Q: What does revPBE give for white tin (Sn) (-2.4% biaxial strain in the (001) plane)?
A: The density of states within about 0.2 eV of the Fermi level is 0.431 states/eV per atom and the mean Fermi velocity is 13.19 10⁵ m/s.

Task: estimate the LDA result for cubic BaF2 (Fm-3m) (+3% uniaxial strain along [110]).
Answer: volume 18.6 Å³/atom
When unstrained BaF2 (Fm-3m) is measured, the volume is 19.86 Å³/atom (diffraction).

Task: estimate the revPBE result for KO$_3$Br (R3m) (remark: doubtful: it relaxed to a cell whose proportions differ from the given one's by over 8%).
Answer: volume 20.7 Å³/atom
When KO3Br (R3m) is measured, the volume is 16.95 Å³/atom (diffraction).

Q: What does PBEsol give for chalcopyrite Ga2PAs (I-42d)?
A: The bulk modulus is 77 GPa.

Q: What does r2SCAN+D3(BJ)-ATM give for TaGaN$_2$ (P3m1) (on the lattice of TaAlN2)?
A: The density of states within about 0.2 eV of the Fermi level is 0.403 states/eV per atom, the mean Fermi velocity is 3.953 10⁵ m/s, the Drude plasma energy (mean over directions) is 4.014 eV, the Drude plasma energy (in the basal plane) is 3.592 eV, the Drude plasma energy (along c) is 4.746 eV and the resistivity times mean free path, ρλ (mean over directions) is 13.23 10⁻¹⁶ Ω m².

Q: What does PBEsol give for Mg2AgAuSb2 (P-4m2)?
A: The density of states within about 0.4 eV of the Fermi level is 0.155 states/eV per atom, the shear modulus (Hill average) is 23.85 GPa, the Young's modulus (Hill average) is 64.52 GPa, the highest zone-centre vibration of the computed cell is 219.7 cm⁻¹, the energy of mixing from MgAgSb and MgAuSb in the F-43m structure is 1.510 meV/atom and the Poisson's ratio (Hill average) is 0.352.

Q: What does PBEsol give for ordered Cd$_{0.5}$Zn$_{0.5}$Se (P$\bar{4}$m2) (at 4 GPa)?
A: The lattice constant a is 4.039 Å, the lattice constant c is 5.817 Å, the density is 5.876 g/cm³, the mean distance to the nearest neighbour is 2.450 Å, the shortest distance from Zn to its first shell of neighbours is 2.409 Å and the longest distance from Zn to its first shell of neighbours is 2.409 Å.

Q: What does HSE06@PBE give for KI (Fm-3m)?
A: The calculated band gap is 4.91 eV.
As measured, it has a band gap of 6.34 eV.

Task: estimate the r2SCAN result for hexagonal close-packed Zn (at 10 GPa).
Answer: volume 12.9 Å³/atom
Experimentally, Zn (P63/mmc) at ambient pressure has a volume of 15.21 Å³/atom (diffraction).

Task: estimate the PBEsol result for Ta3Mo (Fm-3m).
Answer: longitudinal speed of sound in a polycrystal 4.517 km/s, transverse speed of sound in a polycrystal 2.111 km/s and elastic Debye temperature 275.4 K

Q: What does PBEsol give for MoAlB MAB phase (Cmcm)?
A: The volume is 11.5 Å³/atom.
Experiment gives it a volume of 11.61 Å³/atom (diffraction).

Task: estimate the LDA result for Ti$_3$CdC (Pm$\bar{3}$m).
Answer: density of states within about 0.2 eV of the Fermi level 0.706 states/eV per atom, shear modulus (Hill average) 113.2 GPa, Young's modulus (Hill average) 278.3 GPa, elastic constant C11 362.2 GPa, elastic constant C12 75.59 GPa and elastic constant C44 96.66 GPa

Task: estimate the r2SCAN result for AlB$_2$ (P6/mmm).
Answer: resistivity times mean free path, ρλ (along c) 6.741 10⁻¹⁶ Ω m²

Q: What does PBEsol give for rocksalt YS (Fm$\bar{3}$m)?
A: The lattice constant a is 5.458 Å, the density is 4.942 g/cm³, the mean distance to the nearest neighbour is 2.729 Å, the shortest distance from S to its first shell of neighbours is 2.729 Å and the longest distance from S to its first shell of neighbours is 2.729 Å.
As measured, it has a = 5.489 Å (powder X-ray diffraction) and a density of 4.83 g/cm³.

Q: What does PBEsol give for Ta$_3$Ru$_2$Al (P4/mmm)?
A: The energy of formation is -0.24 eV/atom.

Task: estimate the HSEsol result for rocksalt PbSe.
Answer: calculated smallest direct gap 0.629 eV
In the lab, it shows a smallest direct gap of 0.29 eV (rocksalt, 300 K).